Simulation summary

compound; space group; system; theory; remark; result; experiment
W₃Co₂Al₃; No. 189; (11-20)-plane biaxial strain: +2.4%; MACE-MPA-0 (machine-learned potential); -; volume 14.4 Å³ per atom; -
TiMo₄Cu; No. 216; -; GGA-PBEsol; -; "density of states within about 0.2 eV of the Fermi level 1.246 states/eV per atom; shear modulus (Hill average) 61.92 GPa; Young's modulus (Hill average) 168.0 GPa; elastic constant C11 249.3 GPa; elastic constant C12 168.7 GPa; elastic constant C44 82.56 GPa"; -
Sn4CSi3; Amm2; -; r²SCAN; -; energy of formation 0.40 eV per atom; -
BeHgGe₂As₄; No. 39; -; PET-OMAD-S (machine-learned potential); -; energy of formation -0.03 eV per atom; -
Au₂ZnGa₃; No. 224; -; HSE12s; doubtful; density of states within about 0.4 eV of the Fermi level 0.310 states/eV per atom; -
Hf₃SiO; No. 63; keeping the Ti₃SiO lattice; r²SCAN; -; density of states within about 0.2 eV of the Fermi level 0.224 states/eV per atom; -
CrPb; No. 4; -; TM; -; "density of states within about 0.2 eV of the Fermi level 0.519 states/eV per atom; largest spin moment on one atom 3.712 μB"; -
L21 MnCo₂Al; -; ε_biax = +1.5% in the (001) plane, all other strains zero; LDA; -; orbital moment of the most magnetic element 0.027 μB; -
B7As3Sb4; R3; -2.4% biaxial strain in the (0001) plane; GGA-PBEsol; doubtful: two programs disagree under PBEsol; energy relative to the unstrained cell 18.68 meV/atom; -
ordered AgCd₀.₅Zn₁.₅GaS₄; No. 1; at a pressure of 2 GPa; HSE; -; calculated smallest direct gap 2.761 eV; -
W₂Pd₂AgAu; No. 74; -; EAM (force field); -; bulk modulus 147 GPa; -
Lu3O4At; P4/mmm; -; r²SCAN; -; "elastic constant C33 89.97 GPa; elastic constant C44 12.15 GPa; Poisson's ratio (Hill average) 0.292"; -
TiBr₂I₂; No. 65; -; HSEsol; -; calculated smallest direct gap 1.097 eV; -
Br (bromine); No. 64; -; HSE06+D3(BJ); -; calculated band gap 2.24 eV; -
ordered Sc₀.₅Ga₀.₂₅Al₀.₂₅N; No. 82; uniaxial strain ε = +3% along [110]; r²SCAN; without LO-TO splitting; top optical phonon 649 cm⁻¹; -
CsSiH; P21/m; -; PET-MAD-S 1.6 (machine-learned potential); -; bulk modulus 17 GPa; -
AuCl₃ (gold(III) chloride); No. 14; uniaxial strain ε = -1% along [100]; r2SCAN+D3(BJ); -; volume 25.8 Å³ per atom; unstrained AuCl3 (P21/c): volume = 26.81 Å³/atom (diffraction)
ordered ScLiTe₁.₇₅Se₀.₂₅; No. 160; -; LDA; -; calculated smallest direct gap 0.548 eV; -
AgCuSnTe₃; No. 11; uniaxial strain ε = +0.8% along [100]; r²SCAN; -; "longest distance from Sn to its first shell of neighbours 3.091 Å; mean transverse strain -0.187 %"; -
Sr2CaBN3; P4/mmm; -; rSCAN; -; calculated smallest direct gap 1.221 eV; -
Hf4Zr2InBi2; Amm2; -; MACE-MPA-0 (machine-learned potential); -; bulk modulus 104 GPa; -
TiSHCl; No. 160; -; HSE06+D3; -; mean electron mass 1.66 electron masses; -
Hf₂NiCu₃AlGa; No. 156; (0001)-plane biaxial strain: +2.25%; r²SCAN; -; strain normal to the (0001) plane -1.309 %; -
Co₂PdPtMn₈; No. 12; keeping the Co₂PdPtNi₈ lattice; HSE12s; -; calculated band gap 0.00 eV; -